DFT results

Q: What does rVV10 give for SnPBr (P3m1, No. 156) (at 2 GPa) (remark: without LO-TO splitting)?
A: The highest Γ-point phonon frequency is 300 cm⁻¹.

Q: What does PBE give for InGa2AlO6 (R3) (R3 order with 77% unlike pairs)?
A: The computed E_gap is 2.31 eV.

Q: What does optB88-vdW give for ordered Ta0.5Nb0.5As (Imm2, No. 44)?
A: The cell volume per atom is 18.0 Å³ per atom.

Q: What does PET-OMat-S (machine-learned potential) give for murashkoite (iron(III) phosphide)?
A: The cell volume per atom is 11.3 Å³ per atom.
In experiments on FeP (Pnma), the volume is 11.80 Å³/atom (diffraction).